DFT results

As measured, unstrained IrMn (P4/mmm) has a volume of 13.53 Å³/atom (diffraction). LDA predicts that IrMn in P4/mmm (+2.4% biaxial strain in the (001) plane) has a volume of 12.6 Å^3/atom.
In the lab, unstrained WN (P-6m2) shows a volume of 10.23 Å³/atom (diffraction). PBEsol predicts that delta-WN in P-6m2 (+0.75% uniaxial strain along [11-20]) has a volume of 10.1 Å^3/atom.
r2SCAN gives As3N5 in Imm2 (+2.4% biaxial strain in the (100) plane) a volume of 11.9 Å^3/atom.
LDA predicts that ordered Hf₀.₅Zr₀.₅O₂ in I4₁/amd, #141 has a volume of 10.5 Å^3/atom.
In the lab, Ca2TiSiO6 (Fm-3m) shows a volume of 10.17 Å³/atom (diffraction). rigid-ion Morse (force field) predicts that Ca2TiSiO6 in Fm-3m has a volume of 10.5 Å^3/atom.
As measured, unstrained BaTiO3 (Pm-3m) has a volume of 12.86 Å³/atom (diffraction). optB88-vdW predicts that cubic BaTiO3 in Pm-3m (-1.5% biaxial strain in the (001) plane) has a volume of 12.8 Å^3/atom.
Measurements on unstrained Te (P3221) find a volume of 33.77 Å³/atom (diffraction). PBEsol+D3 predicts that trigonal Te in P3₁21, #152 (under biaxial strain of +0.5% in the (101̄0) plane) has a volume of 31.8 Å^3/atom.
LDA predicts that ZrTa3Si4 in Pmm2 has a volume of 15.9 Å^3/atom.
Experimentally, Cu (Fm-3m) has a volume of 11.81 Å³/atom (diffraction). optB88-vdW gives Cu in Fm-3m a volume of 12.2 Å^3/atom.
Experimentally, MnWO4 (P2/c) has a volume of 11.50 Å³/atom (diffraction). PBE+U gives hübnerite (MnWO₄) a volume of 12.2 Å^3/atom.
When unstrained ZnO (P63mc) is measured, the volume is 11.90 Å³/atom (298 K, diffraction). PET-MAD-S 1.6 (machine-learned potential) gives ZnO (under biaxial strain of -1.5% in the (0001) plane) a volume of 11.6 Å^3/atom.
PBEsol predicts that Li₄GeCO₆ in C2, #5 (at p = 16 GPa) has a volume of 8.2 Å^3/atom.
As measured, unstrained ZrGeO4 (I41/a) has a volume of 10.41 Å³/atom (diffraction). MS2 gives ZrGeO₄ in Pmn2₁, #31 (under biaxial strain of +3% in the (100) plane) a volume of 11.7 Å^3/atom.
r2SCAN gives Pb6S3SeTe2 in C2/m a volume of 29.7 Å^3/atom.
MACE-MPA-0+D3(BJ) (machine-learned potential) gives AsCl₃ in P2₁2₁2₁, #19 a volume of 30.2 Å^3/atom.
PET-MAD-S 1.6 (machine-learned potential) predicts that V₄C₃Si in P6₃/mmc, #194 has a volume of 10.1 Å^3/atom.